{"formula": "Sc4Bi2AsTe", "sg": "Cmmm", "xc": "HSE", "longitudinal sound velocity v_l (polycrystalline) [km/s]": 4.408, "transverse acoustic velocity v_T in polycrystalline form [km/s]": 2.549, "θ_D from the mean sound velocity [K]": 288.8}
{"formula": "SrAg2Ga", "sg": "R-3m", "case": "+0.8% uniaxial strain along [1-100]", "xc": "GGA-PBEsol", "remark": "without LO-TO splitting", "highest optical phonon frequency at Γ [cm^-1]": 173}
{"formula": "Si4CGe3", "sg": "P3m1", "xc": "PET-OMAD-S (machine-learned potential)", "lowest zone-center optical phonon frequency (negative if imaginary) [cm^-1]": 52.26}
{"formula": "ordered Ba0.25Sr0.75AgIn", "sg": "Pm", "xc": "HSE", "mean atomic volume [Å3/atom]": 29}
{"formula": "Sn2CrMoS8", "sg": "P3m1", "xc": "LDA+SOC", "remark": "not the ground state", "magnetic moment [Bohr magnetons per atom]": 0.0}
{"formula": "AgMgBO3", "sg": "P-1", "xc": "r²SCAN", "formation energy from the elements [eV/atom]": -2.1}
{"formula": "Cs3KAuI2Cl", "sg": "Pm", "xc": "r2SCAN+D4", "formation energy from the elements [eV/atom]": -1.6}
{"formula": "ordered Cd0.2Zn0.8S0.2Se0.8", "sg": "R3m", "xc": "GAM", "calculated min. direct gap [eV]": 0.837}
{"formula": "ZnP2", "sg": "P-3m1", "xc": "HSE", "calculated E_g [eV]": 0.0, "measured": "ZnP2 (P41212): band gap 2.22 eV (4.2 K, indirect absorption edge)"}
{"formula": "SrCoRuGe2", "sg": "I-4m2", "xc": "HSE", "formation energy from the elements [eV/atom]": -0.4}
{"formula": "CaMo2O5", "sg": "P21/m", "xc": "r2SCAN+SOC", "density of electronic states g(E) within roughly 0.4 eV on either side of the Fermi level [states/eV per atom]": 0.405}
{"formula": "Al2AgCu5", "sg": "P4/mmm", "xc": "PET-OMat-S (machine-learned potential)", "G_VRH [GPa]": 31.77, "VRH-averaged elastic modulus E [GPa]": 87.67, "single-crystal elastic constant C11 [GPa]": 141.5, "single-crystal elastic constant C12 [GPa]": 103.9, "single-crystal elastic constant C13 [GPa]": 118.7, "single-crystal elastic constant C33 [GPa]": 129.0}
{"formula": "ordered Ga0.75Al0.25P", "sg": "P-4m2", "case": "-1.5% biaxial strain in the (001) plane", "xc": "DD-r2SCANH", "calculated E_g [eV]": 2.2}
{"formula": "K2AlH5", "sg": "P4/mmm", "xc": "r²SCAN", "static dielectric constant κ": 6}
{"formula": "BaSe3", "sg": "P-421m", "case": "on the lattice of BaTe3", "xc": "GGA-PBEsol", "nearest-neighbor distance averaged over all atoms [Å]": 2.691, "average distance from the Se site to the atoms in its nearest-neighbour shell [Å]": 2.985}
{"formula": "YClI2", "sg": "C2/m", "xc": "rVV10", "bulk modulus K [GPa]": 11}